Calculated properties

With r2SCAN, we obtain for Ag₄In₃ [I4/mmm] (no spin) a volume of 20.0 Å³ per atom.
Calculations on Ga₄Sb₂SnTe [I4̄] with r2SCAN yield a density of 5.42 g/cm³, an energy above competing phases of 23 meV/atom and a cohesive energy of 2.94 eV/atom.
Calculations on Pt₆SbZn [Fm3̄m] with PBEsol yield a bulk modulus of 234 GPa.
With r2SCAN, we obtain for fergusonite yttrium niobate a volume of 12.3 Å³ per atom. Measurements on it find a volume of 12.22 Å³/atom (diffraction).